Q: What does PBE give for a two-dimensional crystal of Hf₂TiS₆ (+1.5% biaxial strain in its plane)?
A: The ionization energy is 6.56 eV.

Task: estimate the SevenNet-0+D3(BJ) (machine-learned potential) result for Cu2InAlO4 in Imm2.
Answer: formation energy -1.59 eV per atom

Task: estimate the PBE0 result for In₂GaAlO₆ in R3 (at 5 GPa).
Answer: calculated band gap 4.46 eV

Task: estimate the LDA result for Ti3MoSi4 in Pmmm.
Answer: lowest optical phonon at the zone centre (negative if imaginary) 49.81 cm⁻¹

Q: What does vdW-DF2 give for Pd in Cmcm?
A: The density of states within about 0.2 eV of the Fermi level is 1.869 states/eV per atom, the mean Fermi velocity is 2.777 10⁵ m/s and the energy relative to the I4/mmm structure is 88.66 meV/atom.

Q: What does PBEsol give for rutile FeF2 in P42/mnm (+1% uniaxial strain along [001])?
A: The calculated band gap is 0.24 eV.

Task: estimate the PBE result for GaBBi₂ in P3m1 (+1.6% biaxial strain in the (0001) plane, other dimensions held).
Answer: mean distance to the nearest neighbour 2.530 Å, shortest distance from Ga to its first shell of neighbours 2.712 Å and longest distance from Ga to its first shell of neighbours 2.800 Å

Q: What does SevenNet-l3i5 (machine-learned potential) give for Ga2Al3N5 in R3m?
A: The elastic constant C44 is 87.86 GPa.

Q: What does LDA give for a two-dimensional crystal of Zr₂TaTiSe₈ (remark: doubtful)?
A: The work function is 5.32 eV.

Q: What does LDA give for InGaCl₂Br₂ in C2/m (+1% biaxial strain in the (100) plane)?
A: The volume is 25.1 Å³ per atom.

Q: What does PBEsol give for rhombohedral silver antimony telluride?
A: The volume is 27.0 Å³ per atom.
Measurements on AgSbTe2 (P4/mmm) find a volume of 27.91 Å³/atom (293 K, diffraction).

Q: What does HSE06 give for Ba2Ag2PSb in P-6m2?
A: The calculated smallest direct gap is 0.590 eV.

Task: estimate the PET-OMat-S (machine-learned potential) result for Hf4Ni7Ge6 in Im-3m.
Answer: volume 14.5 Å³ per atom

Q: What does GFN1-xTB (tight binding) give for Mo₃ReS₅Se₃ in Pm (+1% uniaxial strain along [010]) (remark: doubtful: it relaxed to a cell whose proportions differ from the given one's by over 8%)?
A: The volume is 18.6 Å³ per atom.

Q: What does PBEsol give for Sc₄InBN₆ in P3m1?
A: The hole mass (harmonic mean over directions) is 0.628 m_e.

Q: What does MS2 give for NiCoSi in F4̄3m?
A: The volume is 12.3 Å³ per atom.

Q: What does PBEsol give for Hf3ZrO8 in P-42m (+0.5% biaxial strain in the (001) plane)?
A: The energy relative to the unstrained cell is 0.883 meV/atom and the mean in-plane stress, positive in tension is 2.967 GPa.

Q: What does LDA give for copper gallium diselenide in Cm?
A: The volume is 21.1 Å³ per atom.
In the lab, CuGaSe2 (I-42d) shows a volume of 21.76 Å³/atom (293 K, diffraction).

Q: What does MACE-MPA-0 (machine-learned potential) give for ordered W₀.₅Mo₀.₅ in Cmmm (at 6 GPa)?
A: The volume is 15.6 Å³ per atom.

Q: What does AM05 give for yttrium orthoaluminate in R3̄c?
A: The hole mass (harmonic mean over directions) is 0.934 m_e.

Q: What does PET-MAD-S 1.6 (machine-learned potential) give for Ge₃CdS₂Te₂ in P4/mmm?
A: The formation energy is -0.12 eV per atom.

Q: What does PBE give for ordered Cd₀.₅Zn₀.₅Te in P3m1 (-1% uniaxial strain along [11-20])?
A: The lowest optical phonon at the zone centre (negative if imaginary) is 30.76 cm⁻¹.

Task: estimate the LDA result for a two-dimensional crystal of gallium telluride (+1.2% biaxial strain in its plane).
Answer: lowest optical phonon at the zone centre (negative if imaginary) 44.26 cm⁻¹

Task: estimate the PBEsol result for HfTiSi4 in F222.
Answer: density of states within about 0.2 eV of the Fermi level 0.348 states/eV per atom

Task: estimate the PBE+U result for MgCoIr₃O₈ in P6₃mc.
Answer: lattice constant a 6.181 Å and lattice constant c 9.230 Å

Task: estimate the SevenNet-l3i5 (machine-learned potential) result for matlockite-type PbFBr.
Answer: volume 25.1 Å³ per atom
Experimentally, PbFBr (P4/nmm) has a volume of 22.10 Å³/atom (diffraction).

Q: What does PBE give for Fe2Ga in Cmmm (remark: doubtful: it includes the strain energy of another functional's geometry)?
A: The formation energy is 0.04 eV per atom.

Task: estimate the GFN1-xTB (tight binding) result for 27R-SiC in R3m (+3% biaxial strain in the (0001) plane).
Answer: hole mass (harmonic mean over directions) 0.761 m_e, energy relative to the unstrained cell 29.46 meV/atom and mean in-plane stress, positive in tension 13.23 GPa
In experiments on unstrained SiC (6H, P63mc), the hole mass is 1 m_e (single overall value).

Q: What does PBEsol give for PbFe₂O₄ in Ama2 (remark: not the ground state)?
A: The volume is 15.4 Å³ per atom.

Task: estimate the MACE-MPA-0 (machine-learned potential) result for Cu₄SnAs in P4mm (remark: without LO-TO splitting).
Answer: highest zone-center phonon 194 cm⁻¹

Q: What does PBE+U give for YCr₂CdO₆ in Pm?
A: The lattice constant a is 5.310 Å, the lattice constant b is 7.704 Å, the lattice constant c is 5.467 Å and the β of the conventional cell is 90.50 °.

Task: estimate the PBEsol result for a sheet of Ni2PClBr2 (-1.5% uniaxial strain in its plane, at right angles to a shortest lattice vector) (remark: doubtful).
Answer: work function 5.52 eV